Computed values

PBEsol gives Cu2HgSnSTe2Se (Cm) a volume of 25.8 Å³ per atom.
r²SCAN-L predicts that cubic niobium-tin (uniaxial strain ∥ [001]: +1.6%, transverse dimensions constant) has a calculated band gap of 0.00 eV. In the lab, unstrained Nb3Sn (A15, Pm-3n) shows a band gap of 0 eV (a metal, no gap).
r²SCAN+D3(BJ) gives ilmenite-type zinc metasilicate (R-3) (P = 2.5 GPa) a volume of 8.8 Å³ per atom. When ZnSiO3 (C2/c) at ambient pressure is measured, the volume is 11.05 Å³/atom (diffraction).
r²SCAN predicts that hexagonal SrPdAg4 (P-6m2) (biaxial ε_∥ = -3%, (10-10) plane) has a density of states within about 0.2 eV of the Fermi level of 0.269 states/eV per atom, an energy relative to the unstrained cell of 17.20 meV/atom and a mean in-plane stress, positive in tension of -4.356 GPa.
AM05 predicts that monoclinic BaSiS3 (C2/m) (keeping the BaSiSe3 lattice) has a calculated band gap of 2.91 eV.
r²SCAN predicts that rhombohedral Cd2Mg2S3Te (R3m) (remark: doubtful: two programs disagree under PBEsol) has a lattice thermal conductivity along the c axis at 300 K of 1.845 W/(m K).
AK13 predicts that rhombohedral Na2LiAc3Sb3H3 (R32) (remark: doubtful) has a mean electronic relative permittivity of 9.151 and a long-wavelength refractive index (mean over directions) of 3.025.
DD-RSH-CAM predicts that CsBiS2 (R-3m) has a calculated smallest direct gap of 2.557 eV. In experiments on CsBiS2 (β, CsSbS2 type, P21/c), the band gap is 1.43 eV.
HSE06 predicts that trigonal CoNi3Pt2 (P3m1) has a calculated band gap of 0.00 eV.
r²SCAN gives trigonal GaBNP (P3m1) (P = 4 GPa) a lowest optical phonon at the zone centre (negative if imaginary) of 170.8 cm⁻¹, a mean lattice thermal conductivity at 300 K of 163.0 W/(m K), a lattice thermal conductivity across the c axis at 300 K of 188.6 W/(m K), a lattice thermal conductivity along the c axis at 300 K of 111.8 W/(m K) and a mean lattice thermal conductivity at 300 K with a single isotope of each element of 175.9 W/(m K).
PBEsol predicts that rhombohedral CaPbSSe (R3m) (remark: without LO-TO splitting) has a top optical phonon of 215 cm⁻¹.
r²SCAN gives cubic Li3Tl (Fm-3m) (biaxial ε_∥ = +0.5%, (111) plane) a lattice constant a of 6.660 Å, a density of 5.065 g/cm³, a mean distance to the nearest neighbour of 2.870 Å, a shortest distance from Li to its first shell of neighbours of 2.869 Å, a longest distance from Li to its first shell of neighbours of 2.888 Å and a strain normal to the (111) plane of -0.163 %. In experiments on unstrained Li3Tl (Fm-3m), a = 6.671 Å (diffraction).
PBEsol gives AcBr2I (Cmcm) (+1% uniaxial strain along [010]) (remark: without LO-TO splitting) a top optical phonon of 145 cm⁻¹.
LDA predicts that orthorhombic NbTiSi (Fmmm) has a density of states within about 0.2 eV of the Fermi level of 0.706 states/eV per atom.
HSE06 predicts that moissanite-6H (silicon carbide) (P = 2.5 GPa) has a calculated smallest direct gap of 4.156 eV. Experimentally, SiC (cubic, F-43m) at ambient pressure has a smallest direct gap of 6.0 eV (300 K).
PBEsol predicts that cubic RbLi2Sb (Fm-3m) (remark: without LO-TO splitting) has a top optical phonon of 231 cm⁻¹.